Calculated properties

PBEsol predicts that K2Li2RhO4 (space group C2/m) has a largest single-site spin moment (m_max) of 0.582 μ_B.
r2SCAN predicts that tetragonal Cs₂CaMnF₆ (cesium calcium manganese fluoride) (space group P4/mmm, #123) has a largest single-site spin moment (m_max) of 4.620 μ_B.
HSE06 predicts that orthorhombic Hf₂TiO₅ (hafnium titanium oxide) (space group Cmc2₁, #36) (pressurized to 2 GPa) has a largest single-site spin moment (m_max) of 1.383 μ_B.
PBEsol gives cubic intermetallic Mn₄Ir₃PtSn₄ (space group P-43m, #215) (noncoplanar tetrahedral spin state) a largest single-site spin moment (m_max) of 3.467 μ_B, an E − E(FM start) of -85.66 meV per Mn atom and an electronic density of states near the Fermi level (within about 0.4 eV) of 0.661 states/eV per atom.
Measurements on RbMnCl3 (phase not stated) find an ordered moment of 4.2 μB (for Mn, 4.2 K, from (102) magnetic line, neutron diffraction). DSH predicts that RbMnCl3 (space group Pm-3m) has a largest single-site spin moment (m_max) of 4.655 μ_B.
Experimentally, unstrained Ba2LaRuO6 (P-1) has an ordered moment of 1.96 μB (powder, for Ru, neutron diffraction). HSE06 gives rhombohedral Ba₂LaRuO₆ (barium lanthanum ruthenium oxide) (space group R-3, #148) ([1-100] axis strained uniaxially by -1.6%) a largest single-site spin moment (m_max) of 2.195 μ_B, a strain energy of 0.040 meV atom⁻¹ and a uniaxial normal stress (compression negative) of -0.392 GPa.
HSE06 predicts that monoclinic Au₄CoSn₂S₇ (gold cobalt tin sulfide) (space group C2, #5) (remark: not the ground state) has a largest single-site spin moment (m_max) of 2.583 μ_B.
M06-SX gives K2BaIrO4 (space group I-4m2) (+2% biaxial strain in the (001) plane) a largest single-site spin moment (m_max) of 1.844 μ_B.
r2SCAN gives K2NaUBr6 (space group Fm-3m) a largest single-site spin moment (m_max) of 2.913 μ_B.
HSEsol predicts that tetragonal Cs₂NaVClF₅ (space group I4mm, #107) (FM) has a largest single-site spin moment (m_max) of 1.863 μ_B.
optB88-vdW gives monoclinic V₂OH₂F₂ (space group C2/c, #15) a largest single-site spin moment (m_max) of 1.876 μ_B.
SCAN gives trigonal RbFeO₆I (space group P312, #149) (pressurized to 10 GPa) a largest single-site spin moment (m_max) of 1.659 μ_B.
PBEsol gives tetragonal EuAgTeF (space group P4/nmm, #129) ([110] axis strained uniaxially by +3%) a largest single-site spin moment (m_max) of 6.644 μ_B, a strain energy of 3.038 meV atom⁻¹ and a uniaxial normal stress (compression negative) of 1.558 GPa.
HSE12 predicts that trigonal BaInVF₆ (barium indium vanadium fluoride) (space group P3m1, #156) (spiral magnetic structure, 120° turn angle) has a largest single-site spin moment (m_max) of 1.539 μ_B and a relative energy (FM start = 0) of 0.274 meV per V atom.
LC-ωPBE gives C14H12CoN2O10 (space group P-1) (at 4 GPa) a largest single-site spin moment (m_max) of 2.680 μ_B.
HLE16 predicts that orthorhombic CrRuP (chromium ruthenium phosphide) (space group Pnma, #62) has a largest single-site spin moment (m_max) of 3.985 μ_B.
WC gives monoclinic MnBi₂S₄ (manganese bismuth sulfide) (space group C2/m, #12) (alternating spin-up and spin-down (001) planes) a largest single-site spin moment (m_max) of 4.480 μ_B.
PBEsol+U+SOC gives monoclinic C₄H₁₂CuN₂O₄ (space group P2₁/c, #14) (pressurized to 1 GPa) a largest single-site spin moment (m_max) of 0.637 μ_B and a maximum absolute site-resolved orbital moment m_orb of 0.039 μ_B.
HSE03 predicts that a two-dimensional crystal of cupric chloride has a largest single-site spin moment (m_max) of 0.619 μ_B.
r2SCAN predicts that TlPVO4 (space group C2/c) has a largest single-site spin moment (m_max) of 2.620 μ_B.
HSE06 gives hexagonal cesium nickel tribromide (space group P6₃/mmc, #194) a largest single-site spin moment (m_max) of 1.611 μ_B.
In the lab, CoCl2 (rhombohedral, R-3m) shows an ordered moment of 3.1 μB (for Co, neutron diffraction). r2SCAN+rVV10 gives cubic cobalt dichloride (space group Fm-3m, #225) (remark: not the ground state) a largest single-site spin moment (m_max) of 2.611 μ_B and an energy relative to the R-3m phase of 371.3 meV atom⁻¹.
PBEsol gives tetragonal Tl₂MnF₄ (thallium manganese fluoride) (space group I4/mmm, #139) a largest single-site spin moment (m_max) of 4.419 μ_B and a direction-averaged hole mass mh (harmonic mean) of 1.166 m₀.
M06-SX gives monoclinic AgP₂VS₆ (space group P2/c, #13) a largest single-site spin moment (m_max) of 1.975 μ_B.
r2SCAN predicts that orthorhombic CoWO₃F₂ (space group Cmcm, #63) has a largest single-site spin moment (m_max) of 2.750 μ_B.
optB86b-vdW predicts that monoclinic MnAt₂ (space group C2/m, #12) has a largest single-site spin moment (m_max) of 4.282 μ_B.
HSE06 predicts that cubic MnZnGa₄O₈ (manganese zinc gallium oxide) (space group F-43m, #216) (under biaxial strain of +1% in the (111) plane) has a largest single-site spin moment (m_max) of 4.531 μ_B.
HSE06 gives tetragonal intermetallic Eu₂Zn₇Al (space group P-4m2, #115) a largest single-site spin moment (m_max) of 6.998 μ_B.
AM05 predicts that rhombohedral Cr₃GaTiSe₈ (chromium gallium titanium selenide) (space group R3m, #160) (120° magnetically ordered state) has a largest single-site spin moment (m_max) of 2.714 μ_B and a ΔE relative to the FM-initialised state of 44.39 meV per Cr atom.
When unstrained CuFeS2 (chalcopyrite, tetragonal, I-42d) is measured, the ordered moment is 3.57 μB (for Fe, 4.2 K, powder neutron diffraction). optB88-vdW gives tetragonal copper iron disulfide (space group I-4, #82) ([001] axis strained uniaxially by +1.5%) (remark: doubtful: the cell may not be fully relaxed) a largest single-site spin moment (m_max) of 2.783 μ_B.
r2SCAN predicts that rhombohedral Lu₂CoCuO₆ (lutetium cobalt copper oxide) (space group R-3, #148) (with the lattice vectors of La₂CoCuO₆) (remark: doubtful) has a largest single-site spin moment (m_max) of 0.760 μ_B.
PBEsol+SOC predicts that monoclinic GdYO₄ (gadolinium yttrium oxide) (space group Cm, #8) has a largest single-site spin moment (m_max) of 6.733 μ_B and a maximum absolute site-resolved orbital moment m_orb of 0.017 μ_B.